PET-OMAD-S (machine-learned potential) gives the scandium gallium nitride Sc2GaN3 in I4/mmm, No. 139 (+1% biaxial strain in the (001) plane) a mean atomic volume of 10.8 Å³/atom.

DFT-PBEsol gives hexagonal PtSn a mean atomic volume of 20.0 Å³/atom. Experimentally, it has a volume of 19.91 Å³/atom (diffraction).

DFT-PBEsol gives AsGa2N in Cm, No. 8 a mean atomic volume of 16.1 Å³/atom.

DFT-r2SCAN gives In4AlAs5 in R3m a mean atomic volume of 27.3 Å³/atom.

DFT-r2SCAN gives ordered Pt3Si0.5Ge1.5 in C2/m, No. 12 a mean atomic volume of 15.9 Å³/atom.

DFT-r2SCAN predicts that CdPb3S3Se in R3m has a mean atomic volume of 25.6 Å³/atom.

DFT-r2SCAN gives KSr2O6I in R-3 (+0.75% biaxial strain in the (11-20) plane) a mean atomic volume of 15.6 Å³/atom.

rVV10 predicts that CuSiSO2 in Pmc21 has a mean atomic volume of 14.8 Å³/atom.

OFR2 gives Ag6S2Se in I4/mmm, No. 139 a mean atomic volume of 19.8 Å³/atom.

PET-OMAD-S (machine-learned potential) gives the strontium gold silicide Sr2Au3Si in Pmm2, No. 25 a mean atomic volume of 24.1 Å³/atom.

MACE-MPA-0 (machine-learned potential) gives Fe4HfSi3 in P4/mmm (-2% biaxial strain in the (001) plane) a mean atomic volume of 11.3 Å³/atom.

r2SCAN+rVV10 predicts that As2Ge2Te5 in P-3m1, No. 164 (-2.4% biaxial strain in the (10-10) plane) has a mean atomic volume of 26.5 Å³/atom.

optB88-vdW gives Hf2ZnGa intermetallic in P4/mmm, No. 123 a mean atomic volume of 18.1 Å³/atom.

SevenNet-0+D3(BJ) (machine-learned potential) predicts that ordered Mg1.5Zn0.5SiO4 in Cm, No. 8 has a mean atomic volume of 8.7 Å³/atom.

BEEF-vdW predicts that S4Se2Ti3 in C2/m, No. 12 (at 2 GPa) has a mean atomic volume of 20.0 Å³/atom.

DFT (LDA) predicts that delta-tungsten mononitride in P-6m2, No. 187 has a mean atomic volume of 9.8 Å³/atom. Experimentally, WN (P-6m2) has a volume of 10.23 Å³/atom (diffraction).

DFT (LDA) gives Be3HgS3Se in R3m, No. 160 a mean atomic volume of 16.8 Å³/atom.

r2SCAN+D3(BJ) predicts that the copper zirconium sulfide Cu2ZrS3 in C2/m, No. 12 has a mean atomic volume of 18.3 Å³/atom.

SG4 gives NiAlSb in F-43m a mean atomic volume of 17.1 Å³/atom.

DFT-PBEsol predicts that quaternary Heusler MnCoNiSn in F-43m (-0.5% biaxial strain in the (001) plane) has a mean atomic volume of 13.1 Å³/atom.

SevenNet-l3i5+D3(BJ) (machine-learned potential) predicts that the zirconium platinum oxide ZrPtO4 in I41md, No. 109 has a mean atomic volume of 12.3 Å³/atom.

DFT (LDA) gives NiAgAl2 in R3m a mean atomic volume of 14.1 Å³/atom.

Stillinger-Weber (force field) gives ordered Zn0.25Cd0.75S0.25Se0.5Te0.25 in Cm, No. 8 (+2% uniaxial strain along [010]) a mean atomic volume of 27.2 Å³/atom.

BEEF-vdW predicts that glaserite-type K3O8ScV2 has a mean atomic volume of 16.2 Å³/atom. In experiments on K3O8ScV2 (P-3m1), the volume is 15.36 Å³/atom (293 K, diffraction).

DFT-r2SCAN predicts that the magnesium beryllium zinc sulfide Mg2BeZnS4 in R3m, No. 160 has a mean atomic volume of 19.8 Å³/atom.

GFN1-xTB (tight binding) predicts that B2NP in P-4m2, No. 115 (-2% biaxial strain in the (001) plane) has a mean atomic volume of 8.6 Å³/atom.

SOGGA predicts that Be2S2Se3Zn3 in R3m, No. 160 has a mean atomic volume of 18.8 Å³/atom.

PET-OMat-S (machine-learned potential) predicts that CHf2N3V2 in Pmm2, No. 25 has a mean atomic volume of 10.5 Å³/atom.

DFT-PBEsol gives Hg7S3SeTe3 in R3m, No. 160 a mean atomic volume of 29.6 Å³/atom.

MS-B86bl predicts that BaLa2Ir intermetallic in R3m, No. 160 has a mean atomic volume of 41.0 Å³/atom.

rVV10 gives the nickel telluride Ni2Te in Cmcm, No. 63 (+1% biaxial strain in the (010) plane) a mean atomic volume of 18.3 Å³/atom.

PET-MAD-S 1.6 (machine-learned potential) gives scheelite-type strontium molybdate(VI) in I41/a, No. 88 a mean atomic volume of 14.6 Å³/atom. Measurements on it find a volume of 14.59 Å³/atom (diffraction).